{"formula": "ordered W0.75Mo0.25Se2", "sg": "#187", "xc": "r2SCAN+rVV10", "bulk modulus B0 [GPa]": 51}
{"formula": "MgZnSiO4", "sg": "#12", "xc": "HSE06@PBE", "theoretical band gap [eV]": 5.32}
{"formula": "GaSc3O6", "sg": "#146", "case": "-2% (0001) biaxial strain", "xc": "PBEsol", "mean atomic volume [Å³ per atom]": 10.8}
{"formula": "LaZn2", "sg": "#74", "case": "under 6 GPa pressure", "xc": "PBEsol", "mean atomic volume [Å³ per atom]": 19.0, "experiment": "LaZn2 (Imma) at ambient pressure: volume = 23.00 Å³/atom (diffraction)"}